Compound & Space group & System & Method & Remark & Bulk modulus [GPa] & experiment \\
\hline
CdI2-type ZrTe2 & - & - & rVV10 & - & 30 & - \\
LaCo3B4O12 & R32 & - & SevenNet-0 (machine-learned potential) & - & 92 & - \\
ZrO2 & P42/nmc & - & rigid-ion Morse (force field) & doubtful: this method may have relaxed the cell to another structure than the given one & 303 & ZrO2 (ZrO2 type, 7-coordinated, P21/c): bulk modulus = 210 GPa \\
tetragonal Ba2PbSnO6 & P4/mmm & - & MACE-MPA-0 (machine-learned potential) & - & 117 & - \\
hexagonal PbGe3 & P-6m2 & - & PET-OMat-S (machine-learned potential) & - & 45 & - \\
CdHgTe2 & P3m1 & - & SevenNet-0 (machine-learned potential) & - & 34 & - \\
trigonal CdHgCu2S4 & P3m1 & - & PET-OMat-S (machine-learned potential) & - & 62 & - \\
fcc Co & - & - & DFT (r2SCAN) & - & 217 & bulk modulus = 182 GPa (300 K) \\
cubic AsTe & Fm-3m & - & MACE-MPA-0 (machine-learned potential) & - & 55 & - \\
orthorhombic HfCoNiSi2 & Cmme & - & MACE-MPA-0 (machine-learned potential) & - & 172 & - \\
tetragonal La2O3 & P-4m2 & - & DFT-PBEsol & - & 98 & La2O3 (A-type hexagonal, P-3m1): bulk modulus = 113 GPa \\
tetragonal CaAg2GeO4 & I-42m & - & DFT (LDA) & - & 108 & - \\
Cu2ZnSnO4 & I-4 & - & MACE-MPA-0 (machine-learned potential) & - & 104 & - \\
trigonal HgZnS2 & P3m1 & - & PET-OMat-S (machine-learned potential) & - & 58 & - \\
bcc Ta & - & - & DFT (LDA) & - & 224 & bulk modulus = 194 GPa (bcc, ultrasonic) \\
tetragonal BaSrHfTiO6 & P4/mmm & - & MACE-MPA-0+D3(BJ) (machine-learned potential) & - & 171 & - \\
tetragonal CaSrZr2O6 & P4/mmm & - & rigid-ion Morse (force field) & - & 184 & - \\
trigonal AgCuAl & P3m1 & - & PET-OMat-S (machine-learned potential) & - & 108 & - \\
SiGe & P3m1 & - & PET-OMat-S (machine-learned potential) & - & 72 & - \\
monoclinic V4Nb2N3 & C2/m & - & MACE-MPA-0 (machine-learned potential) & - & 264 & - \\
monoclinic InGa2AlO6 & Cm & - & MACE-MPA-0 (machine-learned potential) & - & 141 & - \\
Ta2W3CN4 & P3m1 & - & PET-OMat-S (machine-learned potential) & - & 347 & - \\
NbN & Fm-3m & - & DFT (r2SCAN) & - & 324 & bulk modulus = 292 GPa (single crystal, from measured single-crystal elastic constants) \\
tetragonal Hf2Zr2TiN5 & I4mm & - & PET-OMAD-S (machine-learned potential) & - & 247 & - \\
KMgSb & P4/nmm & - & DFT (LDA) & - & 28 & - \\
trigonal Li2SnF6 & P-31m & - & DFT (r2SCAN) & - & 66 & - \\
Cd5SSe4 & R3m & - & MACE-MPA-0 (machine-learned potential) & - & 41 & - \\
MgHfAgTl & F-43m & - & DFT-PBE & - & 79 & - \\
AlTa3Co8 & P3m1 & - & MACE-MPA-0 (machine-learned potential) & - & 213 & - \\
cubic Al2Ni & Fm-3m & constrained to the Al2Cu lattice & DFT-PBEsol & - & 96 & - \\
monoclinic GaAlSe3 & Cm & - & MACE-MPA-0 (machine-learned potential) & - & 51 & - \\
tetragonal Nb5Sn3 & I4/mcm & - & PET-OMAD-S (machine-learned potential) & - & 157 & - \\